Task: estimate the r²SCAN+D3(BJ) result for Ta2Se (space group P4/nmm) (+1.6% axial strain in the [100] direction).
Answer: c-axis length 9.876 Å, ρ_calc 12.99 g cm⁻³, nearest-neighbor distance averaged over all atoms 2.721 Å, shortest center-to-vertex distance in the Ta coordination polyhedron 2.671 Å, first-shell Ta bond distance (max.) 3.417 Å and mean transverse normal strain -0.510 %
Measurements on unstrained Ta2Se (P4/nmm) find a = 3.375, c = 9.832 Å (diffraction).